The (010) surface of RhWO2S2 in Cmmm (12.0 Å film) was studied in DFT (PBE), where its calculated band gap equals 0.00 eV. Rb2SnBr5Cl in I4mm, No. 107 was studied in DFT (PBE), where its calculated band gap equals 1.41 eV. The (11-20) surface of Au3AgIn in P3m1 (6.9 Å film) was studied in DFT-LDA, where its calculated band gap equals 0.00 eV. Within DFT-LDA, In3N2As in Imm2, No. 44 is found to have a calculated band gap of 0.00 eV. The (010) face of ordered In0.5Ga0.5As in Cm, No. 8 (4.2 Å slab) was studied in DFT-LDA, where its calculated band gap equals 1.43 eV. In the lab, In0.5Ga0.5As (alloy) shows a band gap of 0.8 eV (polycrystal, 100 K, direct, n = 5e16 to 2.5e18 cm-3, photoconductivity). Within RPBE, Pb3Cd3Se2STe3 in Cm, No. 8 is found to have a calculated band gap of 0.35 eV. MoSSe in Pm was studied in PBE+D3(BJ), where its calculated band gap equals 0.67 eV. In the lab, MoSSe (P3m1) shows an optical gap of 1.78 eV (film, 1 layer, 0 K, photoluminescence of the neutral exciton). Within HSEsol, a 2D form of BiSbSeTe2 in P2_1/m, No. 11 (1-layer slab) is found to have a calculated band gap of 1.09 eV. wurtzite CdTe in P6_3mc, No. 186 was studied in GLLB-SC, where its calculated band gap equals 1.27 eV. In experiments on CdTe (P63mc), the band gap is 1.47 eV (film, UV-Vis absorption). Within HSE06@PBE, the (110) surface of zinc-blende GaN in F-43m (20.7 Å film) is found to have a calculated band gap of 2.82 eV. Experiment gives bulk GaN (zincblende, F-43m) a band gap of 3.3 eV (low temperature). Sb2AsPO8 in Pm, No. 6 was studied in DFT-LDA, where its calculated band gap equals 2.96 eV. Mg2TiGeO6 in R3 was studied in PBE0, where its calculated band gap equals 5.78 eV. Within HSE06 hybrid DFT, K2NaLiAu4S4 in Imm2, No. 44 is found to have a calculated band gap of 3.17 eV. Within r2SCAN meta-GGA, hexagonal Na3Sb is found to have a calculated band gap of 0.94 eV. In the lab, it shows a band gap of 1.1 eV (hexagonal, Na3As type, n-type). Within r2SCAN meta-GGA, a film with its surfaces parallel to the (100) planes of RuP (thickness of about 8 Å, with substitution of the outermost P by Sb) is found to have a calculated band gap of 0.00 eV. Within DFT (PBE), the (11-20) surface of hexagonal-diamond Ge in P63/mmc (4.0 Å film, hydrogen-capped) is found to have a calculated band gap of 2.62 eV. The (11-20) surface of GeC in R-3m (9.8 Å film) was studied in HSEsol, where its calculated band gap equals 0.00 eV. The (001) face of ZnSb2O6 in P4_2/mnm, No. 136 (9.3 Å slab) was studied in PBE+D3(BJ), where its calculated band gap equals 0.82 eV. When bulk ZnSb2O6 (P42/mnm) is measured, the band gap is 3.31 eV (single crystal, 295 K, UV-vis absorption edge). The (001) face of Au (6.2 Å slab) was studied in revPBE+D3(BJ), where its calculated band gap equals 0.00 eV. Experiment gives bulk Au (Fm-3m) a band gap of 0 eV (a metal, no gap). The (110) surface of rock-salt ZrN in Fm-3m (9.6 Å film) was studied in DFT (PBEsol), where its calculated band gap equals 0.00 eV. Experiment gives bulk ZrN (Fm-3m) a band gap of 0 eV (a metal, no gap). Within DFT (PBE), the (11-20) face of AuAg6 in R-3, No. 148 (3.8 Å slab) is found to have a calculated band gap of 0.00 eV. Within DFT (PBEsol), a film with its surfaces parallel to the (100) planes of Te (thickness of about 11 Å, with substitution of the outermost Te by S) is found to have a calculated band gap of 0.00 eV. Within HSE06@PBE, the (10-10) surface of Ga3AlIn2N6 in P31m (14.8 Å film) is found to have a calculated band gap of 2.40 eV. The (100) face of PNbS4 in I-4, No. 82 (8.4 Å slab) was studied in DFT (PBEsol) (remark: doubtful: the cells may differ in a second way, such as a distortion that only some of them made, so their differences needn't come from the stated change), where its calculated band gap equals 0.53 eV. Within revPBE, the (100) face of Pd2GaSb in Pmn2_1, No. 31 (5.6 Å slab) is found to have a calculated band gap of 0.00 eV. The (10-10) face of anti-CdI2-type Ta2C (5.4 Å slab) was studied in r2SCAN meta-GGA, where its calculated band gap equals 0.00 eV. Measurements on bulk Ta2C (P-3m1) find a band gap of 0 eV (a metal, no gap). A film with its surfaces parallel to the (10-10) planes of Ru (slab thickness of about 9 Å) was studied in DFT (PBEsol), where its calculated band gap equals 0.00 eV. The (11-20) face of InAuNiSn in P3m1, No. 156 (4.2 Å slab) was studied in vdW-DF2, where its calculated band gap equals 0.00 eV. The (11-20) face of MgCdSSe in R3m, No. 160 (6.2 Å slab) was studied in WC, where its calculated band gap equals 2.41 eV. Within HSE06@PBE, a 2D form of tetragonal PbO (1-layer slab) is found to have a calculated band gap of 3.63 eV. In experiments on bulk PbO (tetragonal alpha-PbO, P4/nmm), the band gap is 1.9 eV (optical measurement). The (001) face of ordered W0.5Mo0.5Si2 in I4_1/amd, No. 141 (11.7 Å slab) was studied in DFT (PBE), where its calculated band gap equals 0.00 eV. half-Heusler TaFeSb in F-43m, No. 216 was studied in r2SCAN meta-GGA, where its calculated band gap equals 1.08 eV. Experimentally, it has a band gap of 0.53 eV (room-temperature FTIR reflectance).